Calculated properties

N12 predicts that CoB₂O₄ (cobalt metaborate) (space group C2/c) (ferromagnetic alignment) has a total magnetic moment per atom of 0.43 μ_B/atom.
PBEsol+SOC gives Ag1 B2 Cl8 Ni1 (space group P-3m1) a total magnetic moment per atom of 0.08 μ_B/atom.
BEEF-vdW predicts that Ba2WCuO6 (space group I4/mmm) (+2% biaxial strain in the (001) plane, other dimensions held) has a total magnetic moment per atom of 0.10 μ_B/atom.
DFT-LDA gives TiCoIrAl (space group P4222) a total magnetic moment per atom of 0.17 μ_B/atom.
r²SCAN gives C1 Mn6 N2 (space group P-31m) a total magnetic moment per atom of 1.69 μ_B/atom.
OFR2 gives Co2 In1 Mn1 (space group Fm-3m) a total magnetic moment per atom of 1.12 μ_B/atom.
HISS predicts that Fe1 La1 (space group Cmcm) (cell parameters taken from LaPd) has a total magnetic moment per atom of 1.10 μ_B/atom.
GGA-PBEsol gives Mn4 Ni1 Pd3 (space group I4/mmm) (cell parameters taken from Mn₄Co₃Ni) a total magnetic moment per atom of 2.03 μ_B/atom.
PBEsol+SOC gives Cr1 Pd3 (space group I4/mmm) (-1.6% (001) biaxial strain) a total magnetic moment per atom of 0.64 μ_B/atom.
GGA-PBEsol gives Al8 V1 (space group I4/mmm) a total magnetic moment per atom of 0.10 μ_B/atom.
DFT-LDA predicts that BaMoH6 (space group R-3m) has a total magnetic moment per atom of 0.25 μ_B/atom.
PBEsol+SOC predicts that Li3 O4 Rh1 (space group I4/mmm) has a total magnetic moment per atom of 0.24 μ_B/atom.
HSE gives Fe9 Mn3 Ni1 Pd2 (space group Cm) (cell parameters taken from Mn₃Fe₉Co₂Ni) a total magnetic moment per atom of 2.48 μ_B/atom.
BEEF-vdW predicts that MnFeIr2Co2Ga2 (space group P-4m2) has a total magnetic moment per atom of 1.14 μ_B/atom.
When Cr1 Na1 Te2 (P-3m1) is measured, the saturation moment per atom is 0.65 μB (single crystal, in a saturating field, 2 K, SQUID magnetometry). DFT-LDA gives Cr1 Na1 Te2 (space group R-3m) a total magnetic moment per atom of 0.75 μ_B/atom.
GGA-PBEsol predicts that Mn1 Sn2 Te4 (space group C2/m) (uud state) has a total magnetic moment per atom of 0.17 μ_B/atom.
DFT-LDA gives Co2 Pt1 (space group Fd-3m) (↑↑↓↓ spin order) a total magnetic moment per atom of 0.00 μ_B/atom.
As measured, MnCo2Si (Fm-3m) has a net moment of 1.24 μB/atom (at 5 K, by SQUID magnetometry, on a polycrystal). DFT-LDA predicts that Heusler MnCo₂Si (space group Fm-3m) (+2% (111) biaxial strain) (remark: doubtful: the smearing may have much effect on the result) has a total magnetic moment per atom of 1.25 μ_B/atom.
DFT-LDA predicts that Dy1 Mg3 (space group Fm-3m) (remark: not the ground state) has a total magnetic moment per atom of 1.16 μ_B/atom.
GGA-PBEsol gives Bi1 H6 V1 (space group R-3) a total magnetic moment per atom of 0.26 μ_B/atom.
r²SCAN gives Cr3 Fe5 (space group Cmmm) (-2% (001) biaxial strain) (remark: doubtful) a total magnetic moment per atom of 0.73 μ_B/atom.
GGA-PBEsol gives Ag2 Bi2 Cu1 Fe1 O8 (space group P-4) a total magnetic moment per atom of 0.23 μ_B/atom.
GGA-PBEsol predicts that CrV2MoO6 (space group R3) has a total magnetic moment per atom of 0.07 μ_B/atom.
GGA-PBEsol predicts that Au1 Gd3 In3 Pt2 (space group P-62m) has a total magnetic moment per atom of 2.36 μ_B/atom.